zinc-blende InAs (F-43m) was studied in optB86b-vdW, where its length of lattice vector a equals 6.130 Å. Experiment gives it a = 6.058 Å (sphalerite, 298 K).
Within revTPSS, cubic La3S4 (I-43d, no. 220) is found to have a bulk elastic modulus of 82 GPa. As measured, it has a bulk modulus of 74 GPa.
Within HSEsol, Nb2CAs MAX phase (P63/mmc) (remark: the same as without the splitting, since it is a metal in HSEsol) is found to have a highest Γ-point phonon frequency including LO-TO splitting of 646 cm-1.
Within HSE06+D3, orthorhombic LaFeO3 is found to have a mean atomic volume of 11.8 Å^3/atom. In the lab, it shows a volume of 12.11 Å³/atom (diffraction).
Within DFT-HSE06, cubic ThO2 (Fm-3m, no. 225) (with r2SCAN cell and atomic positions) is found to have a theoretical direct gap E_g^dir of 6.21 eV. Measurements on it find a band gap of 5.4 eV (fluorite (cubic), single crystal, spectroscopic ellipsometry).
orthorhombic BiPS4 (Ibca, no. 73) (at the r2SCAN+rVV10 geometry) was studied in mBJ, where its theoretical E_gap equals 2.14 eV.
half-Heusler ZrCoSb was studied in DFT-PBE, where its mean atomic volume equals 18.9 Å^3/atom.
PrNi (Cmcm) was studied in revPBE+D3, where its length of lattice vector a equals 3.791 Å, its unit cell dimension b equals 10.464 Å and its lattice constant c equals 4.311 Å. In the lab, it shows a = 3.831, b = 10.543, c = 4.369 Å (diffraction, on the paper's own axes).